Simulation summary

In2MgSe2Te2 [C2] (-1.2% biaxial strain in the (001) plane) was studied in r2SCAN, where its hole mass (harmonic mean over directions) equals 0.311 m_e, its energy relative to the unstrained cell equals 1.909 meV/atom and its mean in-plane stress, positive in tension equals -0.785 GPa.
Within r2SCAN+rVV10, Ti5VTa4 [P4/mmm] is found to have a density of states within about 0.2 eV of the Fermi level of 1.867 states/eV per atom.
Within r2SCAN, BaGe7P12 [R-3] (+2% biaxial strain in the (0001) plane, other dimensions held) is found to have a mean distance to the nearest neighbour of 2.321 Å, a shortest distance from Ge to its first shell of neighbours of 2.321 Å and a longest distance from Ge to its first shell of neighbours of 2.586 Å.
NbS2 [P-6m2] (at 4 GPa) was studied in r2SCAN+D3(BJ), where its lattice constant a equals 3.285 Å, its lattice constant c equals 6.187 Å, its density equals 4.510 g/cm³, its mean distance to the nearest neighbour equals 2.451 Å, its shortest distance from S to its first shell of neighbours equals 2.451 Å and its longest distance from S to its first shell of neighbours equals 2.451 Å. As measured, NbS2 (P-6m2) has a = 3.29 Å (film, 1 layer, 30 K, LEED). As measured, NbS2 (phase not stated) at ambient pressure has a density of 4.4 g/cm³.
Within PBEsol+SOC, Pt9Co2Mn [P4/mmm] is found to have a net moment of 0.8 μB per atom.
PtW2Ta [Fm-3m] was studied in PBEsol, where its lowest optical phonon at the zone centre (negative if imaginary) equals 71.20 cm⁻¹.
huanzalaite (WMgO4) was studied in r2SCAN, where its volume equals 11 Å³ per atom. Experimentally, it has a volume of 11.00 Å³/atom (diffraction).
ordered Zr0.5Ti0.5O2 [P-421m] was studied in RS-DDH, where its calculated smallest direct gap equals 3.995 eV. In experiments on Zr0.5Ti0.5O2 (alloy, Pbcn), the band gap is 3.65 eV (diffuse reflectance at room temperature).
NiAuF6 [P-3] was studied in HSE06, where its density of states within about 0.4 eV of the Fermi level equals 0.142 states/eV per atom, its spin polarisation near the Fermi level equals -99.83 % and its largest spin moment on one atom equals 1.735 μB.
Within Hartree-Fock, chalcopyrite AgGaSe2 [I-42d] (+2.25% shear strain between [110] and [001]) is found to have a calculated smallest direct gap of 7.828 eV. In experiments on unstrained AgGaSe2 (chalcopyrite, I-42d), the band gap is 1.8 eV (298 K, direct).
Within OFR2, Mo2PbTl2O8 [R-3m] is found to have a calculated smallest direct gap of 3.318 eV.
Within PET-OMat-S (machine-learned potential), SnCdP2 chalcopyrite (-1% biaxial strain in the (100) plane) is found to have a volume of 26 Å³ per atom.